Q: What does DFT-PBEsol give for Sb2GaP3 in Imm2 (remark: doubtful)?
A: The c-axis lattice parameter is 4.145 Å.

Q: What does DFT-PBEsol give for SnPbGeSiO8 in #3?
A: The formation enthalpy is -1.66 eV/atom.

As measured, ZrTiO4 (alloy, Pbcn) has a band gap of 3.65 eV (diffuse reflectance at room temperature).
Q: What does DFT (LDA) give for zirconium titanate (ZrTiO4) in #65?
A: The calculated Eg (direct) is 2.215 eV.

When unstrained MgSiN2 (wurtzite-derived orthorhombic, Pna21) is measured, the highest zone-centre phonon is 1026 cm⁻¹ (powder, Raman).
Q: What does DFT (r2SCAN) give for chalcopyrite magnesium silicon nitride in #122 (under biaxial strain of -2.4% in the (001) plane) (remark: without LO-TO splitting)?
A: The ω_max(Γ) is 897 cm-1.

Task: estimate the DFT-PBEsol result for BaCaV2O6 in P4/mmm (remark: doubtful: it includes the strain energy of another functional's geometry).
Answer: formation enthalpy -3.03 eV/atom

Q: What does PET-OMAD-S+D3(BJ) (machine-learned potential) give for α-PbO2 in Pbcn (-1% biaxial strain in the (100) plane)?
A: The E_strain is 0.762 meV per atom and the average of the two in-plane principal stresses (tension taken as positive) is -0.908 GPa.

Task: estimate the DFT-PBE result for SnSi7 in R3m.
Answer: density ρ 2.957 g/cm³, avg. NN distance rNN 2.389 Å, a 3.964 Å, c-axis lattice parameter 39.03 Å and mean Sn-site bond distance (CN = 4) 2.542 Å

Q: What does PET-MAD-S 1.6 (machine-learned potential) give for ZrSi3Ge4 in Pm?
A: The lowest optical phonon frequency at Γ (imaginary shown as negative) is 42.74 cm-1.

Q: What does DFT (LDA) give for Hf2ZrTiO8 in #25 (pressure: 1.5 GPa) (remark: doubtful)?
A: The CBM effective mass is 2.03 mₑ.

Q: What does DFT (LDA) give for Ti6GaBSb in #174 (-0.5% uniaxial strain parallel to [0001])?
A: The calculated bandgap is 0.00 eV.

Task: estimate the DFT-PBEsol result for Ti2CO in R-3m (-1% biaxial strain in the (11-20) plane).
Answer: DOS within ~0.2 eV of EF 0.404 states/eV per atom, E_strain 3.247 meV per atom and average of the two in-plane principal stresses (tension taken as positive) -5.122 GPa

Task: estimate the hybrid DFT (HSE06) result for Fe2SbTe in #187 (+0.8% uniaxial strain parallel to [0001]).
Answer: calculated bandgap 0.00 eV

Task: estimate the PBE+U result for Cs2K2Fe3O6 in #12.
Answer: max. atomic spin moment ms 3.690 μB

Task: estimate the DFT-PBEsol result for BAl3As4 in Amm2.
Answer: formation enthalpy -0.18 eV/atom

As measured, BP (F-43m) has a smallest direct gap of 4.25 eV (film, photo- and electroreflectance).
Q: What does hybrid DFT (HSE06) give for zinc-blende BP in F-43m (+2.25% biaxial strain in the (001) plane)?
A: The calculated Eg (direct) is 3.951 eV.

Task: estimate the DFT-PBEsol result for Hf3TiAl2C2 in #164 (P-3m1 ordering, 0% unlike pairs).
Answer: calculated bandgap 0.00 eV

Q: What does PET-OMat-S (machine-learned potential) give for Ni5Ge2Al3 in #123?
A: The formation enthalpy is -0.42 eV/atom.

Q: What does DFT-PBEsol give for mohite (dicopper tin trisulfide) (-2.4% uniaxial strain parallel to [010])?
A: The E_strain is 2.947 meV per atom and the uniaxial tensile stress (negative in compression) is -1.920 GPa.

Task: estimate the DFT-PBE result for Al2Ni3P in #166.
Answer: formation enthalpy -0.50 eV/atom

Q: What does DFT-PBE give for Li2InFeO4 in I-4m2?
A: The magnetization M is 0.51 μB per atom.

Q: What does DFT (LDA) give for NbCu in #194 (remark: doubtful)?
A: The DOS within ~0.2 eV of EF is 0.632 states/eV per atom.

Task: estimate the RPBE result for Si3P4 in P63/m (at 1 GPa).
Answer: average volume per atom 21.8 Å^3/atom

Task: estimate the DFT-PBEsol result for K2BiSbS4 in #12.
Answer: lowest optical phonon frequency at Γ (imaginary shown as negative) 32.16 cm-1

Q: What does DFT-PBEsol give for KSc3VP4 in P-43m (+1.2% biaxial strain in the (001) plane)?
A: The average volume per atom is 26.7 Å^3/atom.